Computed values

When Pd1 Pt1 Ru2 Si4 (Pm) is calculated with PBE, the theoretical band gap is 0.00 eV. We ran BLYP on LiNbO3-type TiFeO3 (remark: not the ground state; doubtful) and found that its near-Fermi-level density of states (DOS, window half-width ≈ 0.2 eV) is 0.459 states/eV per atom and its spin polarization near EF is -100 %. When anti-ThCr2Si2-type Er2BiO2 (pressurized to 12 GPa) is calculated with PBEsol, the net magnetization is 1.15 Bohr magnetons per atom. When Nb2 S1 Se7 W2 (P3m1) (pressurized to 8 GPa) is calculated with GFN1-xTB (tight binding), the average volume per atom is 16.2 A^3/atom. We ran PBEsol on La2 O6 W1 (P212121) (+2% uniaxial deformation along [010], cell otherwise fixed) and found that its strain energy is 2.830 meV per atom and its uniaxial stress (tension positive) is 3.452 GPa. We ran LDA on Co2 O4 Pd1 Pt1 (C2/m) ((010) biaxial strain, ε = -1%) and found that its length of lattice vector a is 11.69 angstrom, its b is 2.809 angstrom, its c-axis lattice parameter is 4.766 angstrom, its crystal density is 10.35 g cm⁻³, its mean nearest-neighbour distance is 1.878 angstrom and its minimum first-shell coordination distance d_min of Co is 1.850 angstrom. We ran LDA on Al1 Ga2 In3 S3 Se3 (Cm) (remark: doubtful: it includes the strain energy of another functional's geometry) and found that its ΔEf is -0.57 eV per atom. We ran GFN1-xTB (tight binding) on As1 B2 N1 (C2/m) ((001) biaxial strain, ε = -3%) and found that its average volume per atom is 9.7 A^3/atom. We ran revTPSS on ordered AlP0.2As0.8 (R3m) ((0001) biaxial strain, ε = -1%) and found that its average volume per atom is 22.1 A^3/atom. We ran PET-OMat-S (machine-learned potential) on Cd1 Cu2 O3 (P3m1) and found that its average volume per atom is 13.2 A^3/atom. When rutile-type silica (pressurized to 9 GPa) is calculated with PBE, the average volume per atom is 7.8 A^3/atom. When SiO2 (P42/mnm) at ambient pressure is measured, the volume is 7.75 Å³/atom (diffraction). We ran PBEsol on a sheet of Al6Se5S and found that its ionization energy is 5.94 eV. When Li2O3 (C2/m) is calculated with PBE, the near-Fermi-level density of states (DOS, window half-width ≈ 0.2 eV) is 0.618 states/eV per atom. When Bi2 Pb1 Pt4 Sb1 (Pmm2) (+3% (001) biaxial strain, out-of-plane dimension fixed) is calculated with PBE (remark: doubtful), the strain energy is 28.16 meV per atom. We ran PET-OMAD-S (machine-learned potential) on Ni3 Pd1 Si2 Sn2 (Pm) ((001) biaxial strain, ε = -0.5%) and found that its strain energy is 0.386 meV per atom and its average of the two in-plane principal stresses (tension taken as positive) is -0.819 GPa. When Ge2 Si1 Sn3 (Cm) (-3.6% uniaxial deformation along [100], cell otherwise fixed) is calculated with PBEsol, the near-Fermi-level density of states (DOS, window half-width ≈ 0.2 eV) is 0.078 states/eV per atom, the strain energy is 13.30 meV per atom and the uniaxial stress (tension positive) is -4.190 GPa.